DFT results

At the PBE+D3 level, tetragonal InBi (indium monobismuthide) (space group P4/nmm) shows a cell volume per atom of 30.6 Å³/atom. Measurements on InBi (P4/nmm) find a volume of 29.88 Å³/atom (diffraction).

According to LDA, NiAs-type nickel(II) selenide (at 5 GPa) has a cell volume per atom of 13.9 Å³/atom. When NiSe (P63/mmc) at ambient pressure is measured, the volume is 15.55 Å³/atom (diffraction).

At the PBE level, orthorhombic WNbO4 (space group Cmmm) shows a cell volume per atom of 11.7 Å³/atom.

At the MACE-MPA-0 (machine-learned potential) level, laffittite (AgHgAsS3) shows a cell volume per atom of 23.7 Å³/atom. As measured, it has a volume of 21.86 Å³/atom (diffraction).

According to PET-OMAD-S (machine-learned potential), hexagonal NaGaO2 (sodium metagallate) (space group P6_3/mmc) has a cell volume per atom of 12.4 Å³/atom. Experiment gives NaGaO2 (Pna21) a volume of 13.12 Å³/atom (diffraction).

At the SCAN level, tetragonal In3AsSb2 (space group I-4m2) shows a cell volume per atom of 32.4 Å³/atom.

According to PBEsol, Sc2InGaS6 (space group Cm) (-1% biaxial strain in the (001) plane) has a cell volume per atom of 20.8 Å³/atom.

According to r²SCAN+D4, BeTe (space group F-43m) has a cell volume per atom of 22.4 Å³/atom.

According to PET-OMAD-S (machine-learned potential), tetragonal TaNbRu2 (space group P4/mmm) (+1.5% biaxial strain in the (001) plane) has a cell volume per atom of 15.7 Å³/atom.

According to MACE-MPA-0 (machine-learned potential), orthorhombic Pb3S2Se (space group Immm) has a cell volume per atom of 28.3 Å³/atom.

According to MACE-MPA-0 (machine-learned potential), MgSnO3 (space group R32) has a cell volume per atom of 11.6 Å³/atom.

According to rVV10, hexagonal GST147 (-2% biaxial strain in the (0001) plane) has a cell volume per atom of 32.5 Å³/atom.

According to SevenNet-l3i5 (machine-learned potential), orthorhombic GeSi2N4 (space group Imma) (+0.8% biaxial strain in the (001) plane) has a cell volume per atom of 9.1 Å³/atom.

According to PBEsol, tetragonal ZrPtSi (space group P4_222) (-0.5% uniaxial strain along [100]) has a cell volume per atom of 19.0 Å³/atom. In the lab, unstrained ZrPtSi (Pnma) shows a volume of 16.17 Å³/atom (295 K, diffraction).

According to PBEsol, trigonal Co6Pd (space group P-3m1) (-0.75% biaxial strain in the (0001) plane) has a cell volume per atom of 11.0 Å³/atom.

At the PBE level, paratellurite (tellurium(IV) oxide) (-0.8% biaxial strain in the (001) plane) shows a cell volume per atom of 15.5 Å³/atom. Measurements on unstrained TeO2 (P41212) find a volume of 14.66 Å³/atom (diffraction).